Calculated properties

At the GGA-PBE level, Nb₂Ta₃C₅ in No. 12 shows a density of states within about 0.2 eV of the Fermi level of 0.351 states/eV per atom.
At the r²SCAN level, ZnF2 in Fm-3m shows a formation energy of -2.47 eV per atom. When ZnF2 (P42/mnm) is measured, the formation enthalpy is -764.4 kJ/mol (298 K, fluorine bomb calorimetry).
According to PET-OMat-S (machine-learned potential), B2 NiMn has a formation energy of -0.07 eV per atom.
According to GGA-PBE, FeO (ferrous oxide) in No. 131 (remark: not the ground state) has a density of 5.839 g/cm³, a mean distance to the nearest neighbour of 1.914 Å, a lattice constant a of 2.794 Å, a lattice constant c of 5.236 Å and a mean distance from the Fe site to its 4 nearest neighbours of 1.914 Å. Measurements on FeO (Fm-3m) find a density of 5.8 g/cm³ (293 K).
At the GGA-PBEsol level, LaScAl₂O₆ in No. 44 (P = 3 GPa) shows a lattice constant a of 5.264 Å, a lattice constant b of 7.357 Å, a lattice constant c of 5.196 Å, a density of 5.509 g/cm³, a mean distance to the nearest neighbour of 1.948 Å and a shortest distance from O to its first shell of neighbours of 1.863 Å.
According to vdW-DF-C09, AlB₃N₄ in No. 44 (remark: doubtful: it includes the strain energy of another functional's geometry) has a formation energy of -1.08 eV per atom.
At the GGA-PBEsol level, Sr₂MgWO₆ (strontium magnesium tungstate) in No. 87 (uniaxial strain ∥ [001]: +1.6%) shows an electron effective mass of 1.20 electron masses.
According to MACE-MPA-0 (machine-learned potential), LiCu3O8 in Amm2 has a volume of 11.4 Å³ per atom.
According to GGA-PBEsol, MgMn₆Sn₆ in No. 191 (spin-restricted) (remark: doubtful: it includes the strain energy of another functional's geometry) has an energy relative to the ferromagnetic start of 418.9 meV per Mn atom.
According to PBE+D3(BJ), In3GaS4 in P3m1 has a density of 4.509 g/cm³, a mean distance to the nearest neighbour of 2.488 Å, a lattice constant a of 3.798 Å, a lattice constant c of 15.99 Å and a mean distance from the S site to its 3 nearest neighbours of 2.488 Å.
At the SevenNet-l3i5 (machine-learned potential) level, manganese aluminum oxide spinel (remark: not the ground state) shows a volume of 10.2 Å³ per atom.
At the MACE-MPA-0+D3(BJ) (machine-learned potential) level, La₂Si₂O₇ (lanthanum pyrosilicate) in No. 227 shows a bulk modulus of 207 GPa.
According to GGA-PBE, a two-dimensional crystal of HfSSe (uniaxial strain of +1.6% parallel to the shortest primitive vector) (remark: doubtful) has an electron effective mass of 0.36 electron masses.
According to PW91, a two-dimensional crystal of VReSe₂S₂ (in-plane uniaxial ε = +1%, ⊥ shortest lattice translation, other dimensions kept constant) (remark: doubtful) has an ionization energy of 5.28 eV.
According to optB88-vdW, TiSi in Cmmm (-4.5% biaxial strain in the (001) plane) has a density of states within about 0.2 eV of the Fermi level of 0.526 states/eV per atom, an energy relative to the unstrained cell of 35.13 meV/atom and a mean in-plane stress, positive in tension of -8.832 GPa.
According to GGA-PBEsol, MoMnB₂ in No. 109 has a density of states within about 0.2 eV of the Fermi level of 0.479 states/eV per atom, a spin polarisation near the Fermi level of 2.73 % and a largest spin moment on one atom of 1.951 μB.
According to GGA-PBEsol, LaAgSb₂ in No. 129 (+1.2% equibiaxial strain in (100)) (remark: doubtful) has a density of states within about 0.2 eV of the Fermi level of 0.254 states/eV per atom.
At the GGA-PBE level, MnCoB₂ in No. 119 shows a density of 6.996 g/cm³, a mean distance to the nearest neighbour of 1.962 Å, a lattice constant a of 2.949 Å, a lattice constant c of 14.79 Å and a mean distance from the Mn site to its 7 nearest neighbours of 2.177 Å.
At the GGA-PBEsol level, Ga₃PAs₂ in No. 156 shows a lattice constant a of 3.949 Å, a lattice constant c of 9.673 Å, a density of 4.956 g/cm³ and a mean distance to the nearest neighbour of 2.400 Å.
At the LAK level, SnCO₄ in No. 9 (ε_biax = +2% in the (001) plane, all other strains zero) shows a theoretical band gap of 2.92 eV.
According to r2SCAN+SOC, Cu₃GaN in No. 221 (P = 10 GPa) has a density of states within about 0.2 eV of the Fermi level of 0.348 states/eV per atom.
At the PET-MAD-S 1.6 (machine-learned potential) level, InGa₃N₂As₂ in No. 6 (+2.25% equibiaxial strain in (001)) shows an energy relative to the unstrained cell of 10.34 meV/atom and a mean in-plane stress, positive in tension of 4.070 GPa.
According to PET-OMat-S (machine-learned potential), K₃Bi (tripotassium bismuthide) in No. 225 (P = 2 GPa) has a volume of 36.5 Å³ per atom. Experimentally, K3Bi (P63/mmc) at ambient pressure has a volume of 45.17 Å³/atom (diffraction).
According to GGA-PBE, Al4PAs3 in Amm2 has a longitudinal speed of sound in a polycrystal of 6.181 km/s, a transverse speed of sound in a polycrystal of 3.549 km/s and an elastic Debye temperature of 413.6 K.